DFT results

wurtzite cadmium monosulfide, under uniaxial strain of +2% in the [0001] direction / DFT (r2SCAN) / calculated direct band gap 1.558 eV [experiment: unstrained CdS (wurtzite, P63mc): band gap 2.42 eV (at Γ)]
NaAlSe2 (C2/c) / BLYP / ΔE$_{f}$ -1.3 eV per atom
IrBiTe (No. 29) / optB88-vdW / harmonic average of the effective mass of holes over crystal directions 0.265 m_e
Hf2Si (I4/mcm) / BEEF-vdW (remark: without LO-TO splitting) / highest optical phonon frequency at Γ 343 1/cm
ScAl$_{2}$B$_{6}$ (No. 191) / DFT (r2SCAN) / electronic DOS in a window of about ±0.2 eV centered on the Fermi energy 0.173 states/eV per atom
LaInSe3 (Pnma), on the lattice of LaLuSe3 / hybrid DFT (HSE06) / calculated direct band gap 1.632 eV
CaZnSi (I41md) / DFT (PBEsol) / calculated VBM–CBM gap 0.0 eV
CV$_{2}$ (No. 164) / DFT-LDA / volume 10 A^3/atom [experiment: CV2 (Pbcn): volume 10.99 Å³/atom (diffraction)]
Ta2Se (P4/nmm) / revTPSS / volume 19 A^3/atom [experiment: volume 18.67 Å³/atom (diffraction)]
ScZr$_{4}$Cd (No. 65) / DFT (r2SCAN) (remark: doubtful: it relaxed to a cell whose proportions differ from the given one's by over 8%) / ΔE$_{f}$ -0.1 eV per atom
WRu$_{2}$Pt (No. 123) / DFT (r2SCAN) / electronic DOS in a window of about ±0.2 eV centered on the Fermi energy 0.439 states/eV per atom / mean carrier speed at the Fermi energy 5.746 10⁵ m/s / ħω_p (directional average) 5.662 eV / Drude plasma frequency for light polarized in the basal plane 5.832 eV / Drude plasma frequency for light polarized along c 5.308 eV / product of resistivity and electron mean free path, averaged over directions 10.91 10⁻¹⁶ Ω m²
Hf$_{3}$In (No. 223) / DFT (r2SCAN) / density ρ 12.51 g/cm³ / mean nearest-neighbor separation 2.866 Å / unit-cell parameter a 5.568 Å / mean bond length between the Hf site and its 14 nearest neighbours 3.235 Å
LaZrSbO$_{6}$ (No. 149) / DFT (PBEsol) / electron effective mass m* 0.57 m_e
Ca$_{2}$ScSe$_{3}$ (No. 71) / DFT (r2SCAN) / volume 24 A^3/atom
CuAl2-type Ta$_{2}$Ni, -2% isotropic strain within the (100) plane / DFT (r2SCAN) (remark: without LO-TO splitting) / highest optical phonon frequency at Γ 372 1/cm
In5As2Sb3 (Imm2), -3% biaxial strain in the (001) plane / DFT (r2SCAN) / volume 31 A^3/atom